GaGeTe (R-3m, rhombohedral); r2SCAN+D3(BJ); lattice constant a: 4.051 Å; lattice constant c: 35.05 Å; vs expt.: a = 4.048, c = 34.734 Å (alpha, trigonal layered, 300 K, powder XRD)
Ce3ZrO8 (Pm-3m); PBE; density: 6.825 g/cm³; mean distance to the nearest neighbour: 2.287 Å; lattice constant a: 5.379 Å; mean distance from Ce to its 8 nearest neighbours: 2.351 Å; mean distance from Zr to its 8 nearest neighbours: 2.265 Å
ScInN2 (P4/mmm, tetragonal); r2SCAN+SOC; computed band gap: 0.85 eV
In2GaSe4 (P3m1); optB88-vdW; density of states within about 0.2 eV of the Fermi level: 0.438 states/eV per atom